First-principles data

## PtNbS₃Se (space group Pm)
rVV10 results
volume per atom: 20.3 Å³ per atom

## RbSbS2 (space group P-1)
DFT-r2SCAN results
volume per atom: 30.5 Å³ per atom
measured: RbSbS2 (P1): volume 29.52 Å³/atom (diffraction)

## Ta3WMo8 (space group Immm)
DFT-r2SCAN results
volume per atom: 16.2 Å³ per atom

## Ni₆PdFe₃ (space group P2₁/m)
PET-OMat-S (machine-learned potential) results
volume per atom: 11.6 Å³ per atom

## Mg6ZnGa2 (space group P-62m)
SevenNet-0 (machine-learned potential) results
volume per atom: 20.2 Å³ per atom

## RbNa2NiO2 (space group I4/mmm)
DFT-PBEsol results
volume per atom: 16.7 Å³ per atom

## Ir₂Zr₂Ca (space group Fmmm)
SevenNet-0 (machine-learned potential) results
volume per atom: 22.7 Å³ per atom

## VNb₂Ge₆ (space group C222)
PET-OMat-S (machine-learned potential) results
volume per atom: 16.0 Å³ per atom